DFT results

- SbSeI in P21/m: HSE06 calculated lowest direct bandgap 1.75 eV, calculated band gap including spin-orbit coupling 1.27 eV, calculated minimum direct band gap with spin-orbit coupling 1.50 eV [observed: SbSeI (Pnma): band gap 1.7 eV (powder, diffuse reflectance)]
- Pb2V2O5(SeO3)2 in P-1: r²SCAN calculated lowest direct bandgap 2.70 eV, calculated band gap including spin-orbit coupling 2.63 eV [observed: Pb2V2O5(SeO3)2 (triclinic): band gap 2.39 eV]